Ni3IrGe4 [Pm, No. 6], (10-1) slab, no spin
functional: r²SCAN
surface formation energy: 1.56 J/m2

Sc3MgAl [Cmcm, No. 63]
functional: r2SCAN+rVV10
calculated bandgap energy: 0.00 eV

MgPt2Ge [Cmcm], (130) surface
functional: RPBE
energy of hydrogen adsorption with the revised Perdew–Burke–Ernzerhof (RPBE) functional: -0.32 eV
energy of sulfur adsorption with the revised Perdew–Burke–Ernzerhof (RPBE) functional: -0.904 eV
ΔE_H* − ΔE_S* (RPBE): 0.58 eV

Ru5Si3 [Pbam, No. 55]
functional: r²SCAN
E_f: -0.45 eV per atom

Nd3HoO6 [R-3, No. 148]
functional: HSE
remark: 4f moments left out
net magnetic moment μ: 0.00 μB/atom

Tb2Ni2Zn [Immm, No. 71]
functional: r²SCAN
remark: 4f levels left out
calculated bandgap energy: 0.00 eV

BaMg2Sb2 [P-3m1, No. 164]
functional: HSE
hole Fermi surface complexity factor (HSE06): 1.0
minimum effective mass of holes over all directions at the HSE06 level: 0.35 m₀
HSE06-calculated hole mass mh along the highest-mass direction: 0.51 m₀
smallest HSE06 direct gap between the top two valence bands near the band edge: 0.05 eV
assured HSE06 complexity factor for holes: 1.0
assured DOS mass md* for holes from HSE06: 0.40 m₀

LuAg16Ga7B8Se32 [I-4, No. 82], (100) slab
functional: r²SCAN
remark: perhaps lowered by a distortion
surface formation energy: 0.69 J/m2

ErAgAs2 [P4/nmm, No. 129]
functional: r2SCAN+rVV10
E_f: -0.87 eV per atom

MgCdSi2As4 [I-4]
functional: r²SCAN
surface energy γ of the lowest-energy face in its most stable termination: 0.64 J/m2

FeZrF6 [P-1, No. 2]
functional: r2SCAN+U
volume per atom: 15.5 Å^3/atom

Zr3Ge [P42/n, No. 86], (100) slab
functional: r2SCAN+rVV10
workfunction: 3.58 eV

Sc5Se4 [I4/m, No. 87]
functional: r2SCAN+rVV10
shear elastic modulus: 25 GPa
Young's modulus (Y): 68 GPa

NaEuHg6 [P-6m2]
functional: r²SCAN
E_f: -0.34 eV per atom

CsBaAsS4 [Pnma, No. 62]
functional: HSE
calculated bandgap energy: 2.88 eV
experiment: band gap = 2.91 eV (orthorhombic, TlEuPS4 type, powder, 300 K, UV-vis diffuse reflectance)

CaAs2O6 [P-31m, No. 162]
functional: DD-r2SCANH with spin-orbit coupling
calculated bandgap energy: 7.34 eV

YZr2Ga [P4/mmm]
functional: r²SCAN
bulk elastic modulus: 81 GPa

Ti4CN3 [Pm-3m]
functional: r²SCAN
elongation of the equilibrium crystal shape: 1
equilibrium morphology flatness: 1
weighted surface energy of the Wulff shape: 1.518 J/m2
E_f of a 5 nm nanoparticle: -1.591 eV per atom

Ag2HgGeTeSe3 [Cm], (001) surface
functional: the study of adsorption in HSE06+D4 (starting from r2SCAN+rVV10's structures)
remark: on one of two sides that nearly tie
S adsorption energy (HSE06+D4): 0.90 eV
HSE06+D4 adsorption energy difference (O minus S): 0.797 eV

V3C [P6322, No. 182], (20-21) slab
functional: r²SCAN
workfunction: 3.74 eV

Ta11V4 [P42/mnm, No. 136], (201) slab
functional: r²SCAN
workfunction: 3.92 eV

ZnBeO2 [I-42d]
functional: r2SCAN+rVV10
energy separation to the next conduction band at the CBM: 2.92 eV
minimum VB1–VB2 splitting over states near the VBM: 0.14 eV
minimum eigenvalue of the hole effective-mass tensor: 1.49 m₀
hole effective mass in the heaviest direction: 2.24 m₀
absolute VBM offset between spin channels: 0.00 eV
splitting between the top two valence bands at the VBM: 0.21 eV

CuAu-ordered InGaSb2 [P-4m2]
functional: r²SCAN
shear elastic modulus: 27 GPa
Young's modulus (Y): 69 GPa

PtZn2Ga [Fm-3m, No. 225]
functional: r²SCAN
net magnetic moment μ: 0.00 μB/atom